Crystal & Space group & Case & Functional & Remark & Result & measured \\
\hline
Bi$_{2}$FeTe$_{5}$ & No. 6 & - & r²SCAN+rVV10 & - & formation energy -0.1 eV/atom & - \\
Ba2Si(BF4)2F6 & P1 & (10-1) surface & r2SCAN & - & surface energy 0.3 J/m2 & - \\
Cu$_{2}$O$_{7}$V$_{2}$ & No. 43 & - & r2SCAN & - & volume 13 Å³/atom & volume = 12.67 Å³/atom (diffraction) \\
F$_{3}$Sc & No. 62 & - & r2SCAN & - & volume 11 Å³/atom & F3Sc (Pm-3m): volume = 16.15 Å³/atom (300 K, diffraction) \\
Ba2MoSnAs4 & P21 & - & r2SCAN & - & formation energy -0.6 eV/atom & - \\
Gd$_{3}$O$_{6}$Ti & No. 36 & - & r²SCAN+U & the magnetic order is undecided & largest atomic moment 6.86 μB; magnetisation 0.00 T; lead of parallel spins over the best other order -9 meV per magnetic atom & - \\
La2NiMnO6 & P21/c & - & r²SCAN+U & - & magnetic moment 0.5 μB/atom & saturation moment per atom = 0.496 μB (double perovskite, ceramic, low temperature) \\
AuCa$_{4}$Sb$_{3}$ & No. 15 & - & r²SCAN+rVV10 & - & density 4.71 g/cm³; energy above competing phases 72 meV/atom; cohesive energy 3.67 eV/atom & - \\
HfMgZn$_{2}$ & No. 156 & - & r2SCAN & - & formation energy -0.2 eV/atom & - \\
CaFeIn$_{3}$O$_{4}$ & No. 166 & - & PET-OMat, harmonic, on a structure that the potential relaxed and DFT didn't & - & lowest optical phonon at Γ (negative if imaginary) by a learned potential 47 cm⁻¹; highest phonon at Γ without the LO shift by a learned potential 495 cm⁻¹; lowest phonon among the waves that double the cell (negative if imaginary) by a learned potential 9 cm⁻¹; most imaginary phonon (negative, or 0 if there is none) by a learned potential 0 cm⁻¹; top of the phonon spectrum by a learned potential 495 cm⁻¹; mean phonon frequency by a learned potential 241 cm⁻¹ & - \\
CuFe$_{3}$O$_{5}$ & No. 189 & - & r²SCAN+U, by a search for non-collinear orders & - & net moment with spins free to turn 0.00 μB per formula unit & - \\
Bi$_{2}$Co$_{2}$O$_{5}$ & No. 30 & - & r²SCAN+U+rVV10 & - & volume 13 Å³/atom & - \\